First-principles data

Q: What does MACE-MPA-0 (machine-learned potential) give for the palladium calcium selenide Pd₅CaSe in P4/mmm?
A: The ΔH_f is -0.43 eV atom⁻¹.

Q: What does rev-vdW-DF2 give for 1T-ferrous chloride ((0001)-plane biaxial strain: -2%)?
A: The unit-cell parameter a is 3.403 angstrom, the unit-cell edge length c is 5.903 angstrom, the density is 3.555 g cm⁻³, the ⟨d_NN⟩ is 2.435 angstrom, the shortest center-to-vertex distance in the Cl coordination polyhedron is 2.435 angstrom and the d_max from Cl to its first coordination shell is 2.435 angstrom.
Experimentally, unstrained FeCl2 (hexagonal, R-3m) has a density of 3.16 g/cm³ (298 K).

Q: What does DFT-PBE give for LiNaClBr in R3m ((0001)-plane biaxial strain: +1.5%)?
A: The volume per atom is 22.5 A^3/atom.

Task: estimate the PBE+SOC result for the copper cadmium selenide CuCdSe₂ in R3m (lattice fixed to that of CuZnSe₂).
Answer: calculated band-gap energy 0.00 eV

Task: estimate the PET-MAD-S 1.6 (machine-learned potential) result for a free-standing 2D crystal of lead tin oxide PbSnO₂ (strained +1% along both in-plane axes).
Answer: softest optical mode frequency at q = 0 (negative if unstable) 95.36 1/cm

Task: estimate the DFT-PBE result for BaCeO2F2 in R3m (-0.5% biaxial strain in the (10-10) plane) (remark: doubtful).
Answer: m_h* (harmonic average over directions) 9.033 m₀

Q: What does LDA (VWN) give for the Ru-Ir compound Ru₃Ir in Pmm2 ((010)-plane biaxial strain: +1.5%)?
A: The calculated band-gap energy is 0.00 eV.

Task: estimate the revPBE+D3(BJ) result for rocksalt lanthanum arsenide (-0.5% uniaxial strain parallel to [111]) (remark: without LO-TO splitting).
Answer: highest optical phonon frequency at Γ 145 1/cm

Task: estimate the DFT (LDA) result for SiWO₅ in I4mm (remark: doubtful).
Answer: electron band mass 1.07 m₀

Task: estimate the DFT-PBE result for the strontium lead titanium oxide SrPbTi₂O₆ in I4̄2m.
Answer: ΔH_f -2.73 eV atom⁻¹

Task: estimate the DFT-PBE result for GeSi₂O₆ in C222 ([010] axis strained by +3%, remaining dimensions unchanged).
Answer: calculated band-gap energy 4.22 eV

Task: estimate the PET-MAD-S 1.6 (machine-learned potential) result for Pt₃PdGe₂Si₂ in Pm.
Answer: bulk modulus B 148 GPa

Q: What does DFT-PBE give for the zirconium titanium molybdenum nitride ZrTi₂Mo₂N₅ in C2/m?
A: The shortest center-to-vertex distance in the Mo coordination polyhedron is 2.086 angstrom and the d_max from Mo to its first coordination shell is 2.306 angstrom.

Q: What does DFT-PBEsol give for cubic perovskite barium ruthenate?
A: The total magnetic moment per atom is 0.25 μB per atom.
When it is measured, the saturation moment per atom is 0.16 μB (3C cubic perovskite).

Q: What does PET-OMat-S (machine-learned potential) give for NaLiNb2O6 in R3 (-1.5% biaxial strain in the (11-20) plane)?
A: The elastic strain energy is 2.221 meV/atom and the average of the two in-plane principal stresses (tension taken as positive) is -1.911 GPa.

Q: What does DFT-PBE give for HfGeSi in P2 (under an applied pressure of 8 GPa) (remark: doubtful)?
A: The electronic density of states near the Fermi level (within about 0.4 eV) is 0.309 states/eV per atom.